Compound  Symmetry  System  Theory  Result  experiment
Bi3O4PbTe2  Amm2, #38  -  r2SCAN  ρ_calc 8.87 g/cm^3; signed distance to the hull of all other phases (positive above) 31 meV/atom; E_coh per atom 3.51 eV/atom; total DOS at the Fermi energy 0.26 per eV per atom  -
AlBS3  P6_1, #169  -  HSEsol  mean atomic volume 16.9 Å³/atom  -
BaSb2N4  P21  -  HSE06  calculated band-gap energy 2.74 eV  -
BeFe3HfTa  P-3m1, #164  -  r2SCAN  net spin moment 0.00 μB/atom  -
As4KLaMg4  C2/c, #15  -  r2SCAN  heat of formation -1.04 eV/atom  -
AgFSSr  P4/nmm, #129  -  HSE06  calculated band-gap energy 2.32 eV  -
LiO3U  Cmcm, #63  -  r2SCAN  G 64 GPa; Young's modulus E 171 GPa  -
GdMg3Ir5B  P2/m  -  r2SCAN  mean atomic volume 15.2 Å³/atom  -
SbF3 (antimony(III) fluoride)  R3m, #160  -  r2SCAN+D3  mean atomic volume 16.3 Å³/atom  SbF3 (Ama2): volume = 16.76 Å³/atom (diffraction)
Fe4RbS5  C2/m, #12  -  r2SCAN  net spin moment 0.00 μB/atom  -
LiAg2Se2  P-3m1  -  r2SCAN  net spin moment 0.00 μB/atom  -
P2O5 (phosphorus(V) oxide)  I2_13, #199  -  r2SCAN  mean atomic volume 17.4 Å³/atom  P2O5 (Pnma): volume = 11.69 Å³/atom (diffraction)
Cs2ZnBrCl3  P212121  -  HSEsol  calculated smallest valence-to-conduction band separation at the same k-point 5.73 eV; ρ_calc 3.51 g/cm^3; signed distance to the hull of all other phases (positive above) 6 meV/atom  -
Br6CoNb  P1, #1  -  r2SCAN+U+rVV10  heat of formation -0.84 eV/atom  -
Cl3KV  P6_3/mmc, #194  u: 4.8, double counting: following, kelvin: 600  PBEsol+DMFT at 600 K with U = 4.8 eV, paramagnetic  energy gap from paramagnetic DMFT 2.2 eV; largest long-lived local moment of the paramagnet along a single axis from dynamical mean-field theory 2.9 μ_B; maximum instantaneous local moment along a single axis (DMFT) 3.01 μ_B  -
L12 TiZn3  -  -  PBE  heat of formation -0.20 eV/atom  -
Cl4OsSc4  C2/c, #15  -  r2SCAN  mean atomic volume 21.9 Å³/atom  -
cubic lithium titanium disulfide  -  -  PBE  ρ_calc 3.11 g/cm^3; signed distance to the hull of all other phases (positive above) 36 meV/atom; E_coh per atom 4.66 eV/atom; total DOS at the Fermi energy 0.59 per eV per atom  -
Li2LaTe2  I4/mmm  -  PBE  mean atomic volume 24.9 Å³/atom  -
Ba3LaSb3  R3c, #161  -  r2SCAN+rVV10  mean atomic volume 38.5 Å³/atom  -
Ba2Pt3  P6_3/mmc, #194  -  r2SCAN+rVV10  heat of formation -0.75 eV/atom  -
LuNbO4 (lutetium orthoniobate)  P4/nbm, #125  -  r2SCAN+U  net spin moment 0.00 μB/atom  -
AgGaS2 (AGS)  P-4m2, #115  -  HSE06  calculated band-gap energy 1.78 eV  AgGaS2 (I-42d): band gap = 2.56 eV
Ba2Hf3O8  Cmmm, #65  -  r2SCANh  net spin moment 0.00 μB/atom  -